DFT results

## Na3Ac2UTe6 (space group C2/m)
r2SCAN+rVV10 results
V/N: 35.2 A^3/atom

## SrCu2 (space group P6/mmm)
DFT-r2SCAN results
V/N: 22.0 A^3/atom

## Nd2(CO3)3 (space group I2_13)
DFT-r2SCAN results
V/N: 14.8 A^3/atom

## Mn2FeIr9 (space group P4/mmm)
DFT-r2SCAN results
V/N: 13.9 A^3/atom

## AuZn (space group P2_13)
DFT-r2SCAN results
V/N: 15.9 A^3/atom
experiment: AuZn (Pm-3m): volume = 15.48 Å³/atom (diffraction)

## Ti2NiIr2CuAl2 (space group P-4m2)
DFT-r2SCAN results
V/N: 13.7 A^3/atom

## Rb2UO2Cl4 (space group C2/m)
r2SCAN+rVV10 results
V/N: 25.7 A^3/atom

## Tl3Pb2UTe6 (space group C2/m)
r2SCAN+rVV10 results
V/N: 35.2 A^3/atom

## Sr7In3O2 (space group Cmmm)
DFT-r2SCAN results
V/N: 28.6 A^3/atom

## KSb3O4Cl2 (space group Amm2)
DFT-r2SCAN results
V/N: 18.4 A^3/atom

## NiCo3Te8 (space group R-3m)
r2SCAN+rVV10 results
V/N: 23.6 A^3/atom

## Pd2HfSb (space group P6_3/mmc)
DFT-r2SCAN results
V/N: 18.5 A^3/atom

## Tl2CrU2S6 (space group C2/m)
r2SCAN+rVV10 results
V/N: 26.3 A^3/atom

## TiNb4C4 (space group I4/m)
DFT-r2SCAN results
V/N: 12.3 A^3/atom

## YMgPdZn (space group F-43m)
DFT-r2SCAN results
V/N: 19.3 A^3/atom

## HfZr6Rh2 (space group C2/m)
DFT-r2SCAN results
V/N: 20.3 A^3/atom

## ScMgZr2C (space group P4/mmm)
DFT-r2SCAN results
V/N: 19.4 A^3/atom

## CuNiTe (space group F-43m)
DFT-r2SCAN results
V/N: 16.5 A^3/atom

## C12H10Cl2Cu2N2 (space group P2_1/c)
r2SCAN+rVV10 results
V/N: 10.3 A^3/atom

## Hf2NbFe8Al (space group R3m)
DFT-r2SCAN results
V/N: 13.8 A^3/atom

## Hf4Cu2In5 (space group P2/m)
DFT-r2SCAN results
V/N: 20.1 A^3/atom

## Ca2Ga3Al (space group Cm)
DFT-r2SCAN results
V/N: 21.3 A^3/atom

## ZnAu2Cl8 (space group C2/c)
r2SCAN+rVV10 results
V/N: 24.7 A^3/atom

## Zr5Mn (space group C2/m)
DFT-r2SCAN results
V/N: 21.7 A^3/atom

## Sr2CoNpO6 (space group P2_1/c)
r2SCAN+U results
V/N: 13.6 A^3/atom

## V2WRh5 (space group Pbam)
DFT-r2SCAN results
V/N: 13.8 A^3/atom

## BaPt5Ga2 (space group Immm)
DFT-r2SCAN results
V/N: 18.4 A^3/atom

## Rb2NaScSb2 (space group Ibam)
r2SCAN+rVV10 results
V/N: 36.3 A^3/atom

## Ni8Pt2Sn (space group C2/m)
DFT-r2SCAN results
V/N: 12.2 A^3/atom

## Ni2ZnSi (space group P4/mmm)
DFT-r2SCAN results
V/N: 11.3 A^3/atom

## Na4MgNp3N8 (space group R-3m)
DFT-r2SCAN results
V/N: 13.8 A^3/atom

## C22H18 (space group P-1)
r2SCAN+rVV10 results
V/N: 8.2 A^3/atom
experiment: volume = 8.83 Å³/atom (293 K, diffraction)